First-principles data

Task: estimate the rVV10 result for SeOF2 [P1, #1].
Answer: calculated band gap 3.56 eV

Task: estimate the hybrid DFT (HSE06) result for ScAgHfS4 [Imma].
Answer: calculated band gap 1.56 eV

Measurements on ZnIn2Se4 (defect chalcopyrite, I-4) find a band gap of 1.82 eV (298 K).
Q: What does DFT (r2SCAN) give for ZnIn2Se4 [P-42m, #111]?
A: The calculated band gap is 1.38 eV.

Q: What does HSE12s give for LaAuZn2Ge [Fmm2, #42]?
A: The calculated band gap is 0.00 eV.

Q: What does BEEF-vdW give for Lu2TaNbSe8 [P2, #3]?
A: The calculated band gap is 0.44 eV.

Task: estimate the DFT (LDA) result for MnNi2Zn4 [R-3m, #166].
Answer: calculated band gap 0.00 eV

Experiment gives unstrained GaSe (P-6m2) a band gap of 1.94 eV (band-edge photoluminescence peak).
Task: estimate the SOGGA result for gamma′-GaSe [R-3m, #166] (-4.5% biaxial strain in the (0001) plane).
Answer: calculated band gap 1.60 eV

Task: estimate the WC result for GeTeSe [P3m1, #156].
Answer: calculated band gap 0.00 eV

Task: estimate the DFT (LDA) result for CdIn2SnO6 [R3] (+1.5% uniaxial strain along [1-100]).
Answer: calculated band gap 0.88 eV

Task: estimate the HISS result for MgLa2SiO6 [R-3, #148].
Answer: calculated band gap 6.20 eV

Task: estimate the SCAN result for SrGe2Te3 [P-3m1, #164].
Answer: calculated band gap 1.17 eV

Experiment gives BaNb2O6 (C2221) a band gap of 3.77 eV (powder, diffuse reflectance).
Task: estimate the hybrid DFT (HSE06) result for BaNb2O6 [C2/m].
Answer: calculated band gap 5.08 eV